Calculated properties

Crystal	Space group	System	experiment	Functional	Remark	Result
TiV₂O₇	Pa3̄	W-for-vanadium substitution	-	r2SCAN, against HSE06's band edges	-	donor ionization energy 0.10 eV; depth of the defect's deepest level from the nearer band edge 0.10 eV
LiYSiO4	P21/c	-	-	PBEsol ΔSCF, scaled to measurement	-	estimated E_abs (Ce³⁺, lowest 4f→5d) 3.78 eV
MgCdGe₂P₄	I4̄	Mn-for-Ge substitution	-	r2SCAN, against HSE06's band edges	-	donor ionization energy 1.70 eV; acceptor ionization energy 0.85 eV; depth of the defect's deepest level from the nearer band edge 0.98 eV
La₃SiBr₃	Pm3̄m	-	-	r2SCAN+rVV10	-	bulk modulus K 52 GPa
germanium disulfide	I4̄2d	Cl interstitial	-	the study of a defect (r2SCAN, against HSE06's band edges)	-	E_f(defect) at EF = (EV + EC)/2 for the most favorable chemical potentials 2.56 eV; ΔEf of the interstitial (EF at mid-gap, μ of the pure element) 1.36 eV
aluminum monoselenide	R3m	-	-	rev-vdW-DF2	-	calculated density 3.51 g cm⁻³; E_hull (compound itself excluded from the hull) -5 meV per atom
testibiopalladite (PdSbTe)	-	-	-	r²SCAN	-	shear modulus G 35 GPa; elastic modulus 93 GPa
NaB₃	P4/mbm	Zr-for-Na substitution	-	r2SCAN, against HSE06's band edges	-	donor ionization energy 0.22 eV; depth of the defect's deepest level from the nearer band edge 0.51 eV
barium zinc oxysulfide	Cmcm	-	optical gap 3.9 eV (give or take 0.3, at an unstated temperature, by diffuse-reflectance spectroscopy)	DD-RSH-CAM with spin-orbit coupling	-	calculated Eg 4.18 eV
HfMn₆GaGe₅	P6̄m2	-	-	r²SCAN	-	maximum local magnetic moment 2.44 μ_B; μ_0M_s 0.00 T; absolute DOS spin polarization at EF 0.00 %; energy advantage of parallel spin alignment over the best alternative arrangement -9 meV per magnetic atom
PtTe	R-3m	-	-	r2SCAN+rVV10	with most of the surface rearranged	elongation ratio of the Wulff shape 1; flatness of the equilibrium crystal shape 2.818; dominant facet family's share of the equilibrium crystal shape (ECS) area 49 %; Wulff-shape surface energy Σγ_hkl A_hkl/ΣA_hkl 0.62 J/m^2; formation energy of a 5-nanometer particle -0.231 eV per atom; ECS sphericity 0.78
SrAg₂	Imma	-	-	GGA-PBEsol	-	calculated density 6.85 g cm⁻³; E_hull (compound itself excluded from the hull) -36 meV per atom; density of states at the Fermi energy 0.36 per eV per atom
ScCuZn	Amm2	-	-	r²SCAN	-	calculated Eg 0.00 eV
Y₁₂Ni₆Sn	Im3̄	-	-	r²SCAN	-	V/N 24.3 Å^3/atom
Ti₃Ru₄Si	P4/mmm	-	-	r²SCAN	-	shear modulus G 134 GPa; elastic modulus 340 GPa
(110)-oriented Ta₃Ga₂N surface	P4₁32	-	-	GGA-PBEsol	-	WF 4.26 eV